First-principles data

crystal & space group & method & remark & mean atomic volume [Å³/atom] & lab value \\
\hline
Pt (platinum) & Fm-3m & PET-OMat-S (machine-learned potential) & - & 16 & volume 15.09 Å³/atom (diffraction) \\
CrPd4 & I4/m & r2SCAN & not the ground state & 15 & - \\